Calculated properties

When a neutral Fe-site vacancy (V_Fe) in tetragonal Hf₂FeIr [P4/mmm] (32-atom cell) is calculated with r2SCAN meta-GGA, the density of states within about 0.4 eV of the Fermi energy is 0.556 states/eV per atom, the spin polarisation of the electronic states near the Fermi level is 16.33 %, the net μ_spin per cell is 5.647 μ_B and the highest spin magnetic moment among all atomic sites is 1.667 μ_B. When a (001)-oriented surface of orthorhombic TiMoAl₄ [Imma] (12.1 Å film) is calculated with MACE-MPA-0 (machine-learned potential), the surface energy is 1.64 J/m2. When a film, in (10-10) orientation, of MoVC₂ (about 10 Å thick, with Ge for the outermost C) is calculated with HSE06 hybrid DFT, the work function is 5.19 eV. We ran rev-vdW-DF2 on Si replacing P (Si_P) in rhombohedral SrGe₂P₂ [R-3m] (1 in 14) and found that its density of states within about 0.4 eV of the Fermi energy is 0.113 states/eV per atom. We ran DFT (PBEsol) on a (110)-oriented surface of tetragonal Ru₄CoAl₅ [P4/mmm] (4.2 Å film) and found that its work function is 4.75 eV. We ran HSE12s on a neutral Sn-site vacancy (V_Sn) in rhombohedral La₂FeSnO₆ [R-3] (40-atom cell) (remark: not the ground state) and found that its theoretical widest DOS gap near the Fermi level E_F is 3.763 eV, its theoretical electronic gap between occupied and empty levels is 3.763 eV, its net μ_spin per cell is 20 μ_B and its highest spin magnetic moment among all atomic sites is 4.332 μ_B. We ran r²SCAN+SOC on In replacing Si (In_Si) in tetragonal Ag₂CuSiS₄ [I-4] (1 in 4) and found that its density of states within about 0.4 eV of the Fermi energy is 0.592 states/eV per atom. We ran HSE06 hybrid DFT on trigonal Cu₃AlGa₂Te₆ [P31m] and found that its theoretical energy gap is 0.00 eV. We ran HSE06 hybrid DFT on N replacing Ge (N_Ge) (next to 2 Ge and 2 Si) in orthorhombic Sn₂SiGe₃ [Pmm2] (1 in 12) and found that its density of states within about 0.4 eV of the Fermi energy is 0.143 states/eV per atom. When a (100)-oriented surface of tetragonal Cs₂MnF₂Cl₄ [I4/mmm] (6.9 Å film) is calculated with HSE06 hybrid DFT, the ionization energy is 7.59 eV. We ran MACE-MPA-0 (machine-learned potential) on corundum-type Mg₄Ta₂O₉ and found that its heat of formation is -2.99 eV atom⁻¹. When a neutral Y vacancy (site 2 of 3) in Y5TeSe5 [P-1] (33-atom cell) is calculated with r2SCAN meta-GGA, the density of states within about 0.4 eV of the Fermi energy is 0.300 states/eV per atom. We ran MACE-MPA-0 (machine-learned potential) on cubic FeRhPdZn [F-43m] and found that its G_Hill is 38.89 GPa, its modulus of elasticity (Hill average) is 108.9 GPa, its elastic stiffness c11 is 193.5 GPa, its elastic stiffness c12 is 177.5 GPa, its elastic stiffness c44 is 94.61 GPa and its isotropic Poisson ratio (VRH) is 0.401. When AgCoF4 [Cmmm] is calculated with MACE-MPA-0 (machine-learned potential) (remark: not the ground state; without LO-TO splitting), the highest-frequency Γ mode without LO–TO splitting is 436 cm⁻¹. When rhombohedral Cr₂GaN [R3m] is calculated with DFT (PBEsol), the polycrystalline shear wave velocity is 3.299 km/s and the Debye characteristic temperature from elastic data is 498.8 K. When Cd replacing Al (Cd_Al) (4-fold site) in orthorhombic Sr₂Pt₄Al₃Si [C222] (1 in 9) is calculated with r2SCAN meta-GGA, the density of states within about 0.4 eV of the Fermi energy is 0.421 states/eV per atom. We ran TASK on a neutral interstitial H atom (Hᵢ) in cubic Cs₂NaYCl₆ [Fm-3m] (30-atom cell) and found that its net μ_spin per cell is 1 μ_B and its highest spin magnetic moment among all atomic sites is 0.280 μ_B. When ilmenite-type ZnSiO₃ is calculated with HSE06 hybrid DFT, the atomic volume is 9.0 Å3/atom. As measured, ZnSiO3 (C2/c) has a volume of 11.05 Å³/atom (diffraction). When the (100) surface of YIr2P2 [P4/nmm] (8.2 Å film) is calculated with HISS, the work function is 4.33 eV. When a sheet of VSe2 [P63/mmc] (1 layer) is calculated with rVV10, the density of states within about 0.2 eV of the Fermi energy is 0.493 states/eV per atom, the spin polarisation of the electronic states near the Fermi level is -8.50 % and the highest spin magnetic moment among all atomic sites is 0.766 μ_B. We ran PET-OMat-S (machine-learned potential) on Nb4Al2CN [P-3m1] and found that its G_Hill is 90.10 GPa, its modulus of elasticity (Hill average) is 228.4 GPa, its elastic stiffness c11 is 251.8 GPa, its elastic stiffness c12 is 74.86 GPa, its elastic stiffness c13 is 143.6 GPa and its elastic stiffness c33 is 272.6 GPa. We ran HSE06 hybrid DFT on triclinic In₄Al₇GeP₁₂ [P1] (far pair) and found that its theoretical widest DOS gap near the Fermi level E_F is 1.243 eV and its theoretical electronic gap between occupied and empty levels is 0.678 eV. We ran DFT (PBEsol) on Hf replacing Ti (Hf_Ti) (14-fold site) in hexagonal Ti₆BSb₂ [P-62m] (1 in 18) and found that its density of states within about 0.4 eV of the Fermi energy is 0.674 states/eV per atom. We ran r2SCAN meta-GGA on a neutral Hf-on-Nb antisite (Hf_Nb) in tetragonal HfNbRh₆ [P4/mmm] (32-atom cell, from the pure elements) and found that its energy of formation is -0.77 eV.